Calculated properties

## yttrium scandate (YScO3) in P3m1
GW (G₀W₀@LDA) results
calculated band gap: 5.66 eV
experimental value: YScO3 (amorphous): band gap = 6.0 eV (film)

## PbGe7 in P3m1
r²SCAN results
density of states within about 0.2 eV of the Fermi energy: 0.112 states/eV per atom

## NbCu2 in Fd-3m
PET-OMat-S (machine-learned potential) results
volume: 13.9 Å3/atom

## ScAgBr4 in P2/m
LDA results
hole eff. mass (directional harmonic avg.): 0.836 m_e
shear modulus (VRH average): 8.82 GPa
Hill-averaged Young's modulus: 23.22 GPa
Poisson's ratio from the Hill-averaged bulk and shear moduli: 0.316

## Ti2TaCu3 in P3m1
PET-MAD-S 1.6 (machine-learned potential) results
remark: without LO-TO splitting
highest Γ-point phonon frequency: 254 1/cm

## MgGeO2 in P4mm
HSE06@PBE results
calculated direct gap Eg,dir: 2.962 eV

## sodium oxide (Na2O) in P63/mmc
PBE results
volume: 13.7 Å3/atom
experimental value: Na2O (Fm-3m): volume = 14.25 Å³/atom (diffraction)

## carbon (C) in Fd-3m
HSE03 results
calculated direct gap Eg,dir: 6.775 eV
experimental value: smallest direct gap = 7.3 eV (diamond, 298 K)

## VNi9Al2 in P4/mmm
PBE results
a-axis length: 3.556 Å
lattice parameter c: 10.61 Å

## Ti3Mo3Al2C4 in P3m1, at 2.5 GPa
PBEsol results
density of states within about 0.4 eV of the Fermi energy: 0.411 states/eV per atom

## AlScTa2O8 in P2, at 8 GPa
PET-OMat-S (machine-learned potential) results
volume: 10.7 Å3/atom

## Pb5SnS4Se2 in C2/m, -3% uniaxial strain along [010]
PET-OMAD-S (machine-learned potential) results
volume: 26.0 Å3/atom

## As2Sb2SeTe5 in Pm, -1% biaxial strain in the (001) plane
GW (G₀W₀@PBE) results
remark: doubtful: the k-points may have missed a band edge, or a crossing of bands
calculated direct gap Eg,dir: 0.300 eV

## CuAgCr2Ti2S8 in Imm2
r²SCAN results
distance from Ag to its farthest first-shell neighbor: 2.415 Å

## MgMnO2 in P3m1
PBE results
remark: not the ground state
bulk modulus K: 116 GPa

## GeSc2Te4 in R-3m
rVV10 results
effective mass of electrons: 1.26 m_e